{"compound": "monoclinic Sr₂NdRuO₆", "space_group": "C2/m, monoclinic", "method": "r²SCAN+rVV10, without spin-orbit coupling, averaged at 300 K, over all directions", "mean hole mass [mₑ]": 4.96}
{"compound": "tetragonal Ag₂ZnSiS₄", "space_group": "I4̄, tetragonal", "method": "HSE06+D3", "calculated band gap [eV]": 2.95, "observed": "Ag2ZnSiS4 (Pc): optical gap = 3.28 eV (at an unstated temperature, by diffuse reflectance spectroscopy)"}
{"compound": "rhombohedral Cs₂GeTe₃O₁₂(011̄5)", "space_group": "R3̄m, rhombohedral", "method": "r2SCAN", "remark": "may be polar", "surface energy [J/m2]": 1.05}
{"compound": "Chevrel Mo₃Se₄", "method": "r²SCAN+rVV10", "bulk modulus [GPa]": 40}
{"compound": "TaNbTe4", "space_group": "P1", "system": "(010) surface", "method": "the study of adsorption in HSE06 (starting from r²SCAN+rVV10's structures)", "remark": "on one of two sides that nearly tie", "adsorption energy of H by HSE06 [eV]": 0.22}
{"compound": "orthorhombic Mo₃Pd₁₃", "space_group": "Amm2, orthorhombic", "method": "r2SCAN", "formation energy [eV/atom]": -0.05}
{"compound": "tetragonal KCd₂Sb₂", "space_group": "P4/nmm, tetragonal", "system": "neutral cadmium vacancy defect (Vac_Cd), in the cadmium-rich limit", "method": "r²SCAN+rVV10", "formation energy [eV]": 0.14}
{"compound": "monoclinic Pb₂Te₃", "space_group": "C2/c, monoclinic", "method": "HSE06", "calculated band gap [eV]": 0.82}
{"compound": "orthorhombic NiRu₅Al₆(101)", "space_group": "Immm, orthorhombic", "system": "spin polarization neglected", "method": "r2SCAN", "surface energy [J/m2]": 2.66}
{"compound": "HoMoB4", "space_group": "Pbam", "method": "r²SCAN+rVV10", "shear modulus [GPa]": 205, "Young's modulus [GPa]": 474}
{"compound": "orthorhombic LaRu₂B₂(101)", "space_group": "Fddd, orthorhombic", "method": "r2SCAN", "surface energy [J/m2]": 1.78}
{"compound": "monoclinic Zn₂Sn₂SbP₃(100)", "space_group": "C2, monoclinic", "method": "r2SCAN", "surface energy [J/m2]": 0.68}